Computed values

DFT (PBEsol) run on ordered PtGe0.5Si0.5, slab model of the (100) surface, about 7 Å thick, orientation given in the ordered crystal's axes, with zirconium in place of the outermost germanium finished: work function = 4.08 eV
hybrid DFT (HSE06) run on TiV3O8 (space group C2/m, #12) finished: net moment = 0.25 μB/atom
optB88-vdW run on Ni2B (space group I4/mcm) finished: density of states within about 0.4 eV of the Fermi level = 0.646 states/eV per atom
PBE+D3(BJ) run on rhombohedral bismuth triiodide (space group R-3, #148), 2D form, thickness of 3 layers finished: cleavage energy = 0.22 J/m2
DFT (PBEsol) run on (100) TaTiRu2 surface (space group Pmma, #51), 6.6 Å thick film finished: work function = 4.69 eV
DFT-LDA run on (11-20) NaInF4 surface (space group R-3m, #166), 7.8 Å thick film finished: electron affinity = 4.53 eV
DFT (PBEsol) run on Mo3CrN4 (space group P-3m1, #164), neutral v(Cr), 32-atom supercell finished: density of states within about 0.4 eV of the Fermi level = 0.432 states/eV per atom, spin polarisation near the Fermi level = -1.88 %, net spin moment of the cell = 2.861 μB, largest spin moment on one atom = 0.792 μB
DFT (PBE) run on (010) orthorhombic tungsten diphosphide surface, 11.1 Å thick film finished: computed band gap = 0.00 eV; vs observed: bulk WP2 (Cmc21): band gap = 0 eV (a metal, no gap)
DFT (PBEsol) run on (11-20) ordered Cd0.8Hg0.2Te surface (space group R3m, #160), 4.6 Å thick film finished: electron affinity = 3.48 eV
DFT (PBEsol) run on B1 cadmium sulfide, Mn(Cd), on 1 of 16 sublattice sites finished: substitution energy = 0.25 eV
HSE06@PBE run on (10-11) GaInO3 surface (space group R-3, #148), 8.6 Å thick film finished: ionization energy = 7.79 eV
DFT (PBEsol) run on (010) NbW2Mo3 surface (space group Amm2, #38), 9.0 Å thick film (remark: doubtful: it includes the strain energy of another functional's geometry) finished: surface energy = 3.30 J/m2
DFT (r2SCAN) run on GaSb (gallium antimonide) (space group P3m1, #156), neutral H(i), Sb-rich limit, 36-atom supercell (remark: doubtful) finished: defect formation energy = 1.39 eV
BLYP run on ordered Sn0.2Si0.3Ge0.5 (space group Cm, #8), Sb(Ge) (site 2 of 5), on 1 of 15 sublattice sites (remark: doubtful: it includes the strain energy of another functional's geometry) finished: substitution energy = 0.34 eV
DFT (PBEsol) run on (100) orthorhombic nickel monosilicide surface (space group Pnma, #62), 7.7 Å thick film (remark: doubtful) finished: density of states within about 0.2 eV of the Fermi level = 0.575 states/eV per atom
DFT (PBE) run on Li4C2S5O (space group P1, #1) finished: volume = 19.1 Å³/atom
r2SCAN+D3(BJ)-ATM run on TiO2 (titanium dioxide) (space group P6222, #180), (11-20) surface, 6.7 Å thick film (remark: doubtful: it includes the strain energy of another functional's geometry) finished: surface energy = 0.65 J/m2; vs observed: TiO2 (rutile, P42/mnm): mean surface energy = 2.2 J/m² (anhydrous surface)
DFT (PBE) run on Sr2RuNbO6 (space group I4/m), neutral Sr vacancy, 30-atom cell, from the pure elements finished: defect formation energy = 4.63 eV
DFT (r2SCAN) run on ordered Si2.5Ge0.5C2 (space group Cm, #8) finished: density of states within about 0.4 eV of the Fermi level = 0.153 states/eV per atom
LAK run on Al3As2Sb (space group Imm2, #44), neutral v(Sb), 30-atom supercell finished: largest spin moment on one atom = 0.073 μB
DFT-LDA run on Ge3C (space group R3m) finished: volume = 16.7 Å³/atom
DFT-LDA run on (10-10) MgZn2-type Be2Cr surface, 7.3 Å thick film (remark: doubtful: it includes the strain energy of another functional's geometry) finished: surface energy = 3.67 J/m2
r2SCAN+rVV10 run on In2GaAl2As5 (space group Cm, #8), Pb(In) (site 2 of 2), on 1 of 6 sublattice sites (remark: doubtful) finished: net spin moment of the cell = 0.280 μB, largest spin moment on one atom = 0.035 μB
DFT-LDA run on PdSe (palladium(II) selenide) (space group P63/mmc, #194), (11-20) surface, 3.8 Å thick film finished: work function = 4.90 eV